TiSnS2Se2 [Cm] / DFT (PBE) / formation energy from the elements: -0.72 eV per atom
Ni6BSn2 [P-62m] / MACE-MPA-0 (machine-learned potential) / K0: 145 GPa
wurtzite gallium phosphide [P63mc] / GW (G0W0 from PBE) / calculated smallest direct gap: 2.244 eV; vs expt.: GaP (wurtzite, P63mc): band gap = 2.13 eV (nanostructure, 4 K)
stannite Cu2HgGeS4 [I-42m] / SevenNet-0+D3(BJ) (machine-learned potential) / cell volume per atom: 19.7 Å³ per atom; vs expt.: volume = 19.84 Å³/atom (diffraction)
HfCoPt6 [P4/mmm] / DFT (PBE) / near-Fermi-level density of states (DOS, window half-width ≈ 0.4 eV): 0.980 states/eV per atom / highest spin magnetic moment among all atomic sites: 2.124 μB
stannite Cu2HgSiTe4 [I-42m] / DFT (PBEsol) / density: 6.531 g/cm^3 / average nearest-neighbor distance: 2.585 angstrom / a-axis lattice constant: 6.115 angstrom / lattice parameter c: 11.78 angstrom / ⟨dNN⟩ (Hg site, 4-fold coordination): 2.831 angstrom; vs expt.: density = 6.551 g/cm³ (stannite, 300 K, X-ray), a = 6.092, c = 11.831 Å (tetragonal)
Al8Se5S3 [Pm] / GLLB-SC / calculated bandgap energy: 2.22 eV
SnSi3Ge4 [P-4m2] / PET-MAD-S 1.6 (machine-learned potential) / lowest optical phonon frequency at Γ (imaginary shown as negative): 61.33 cm-1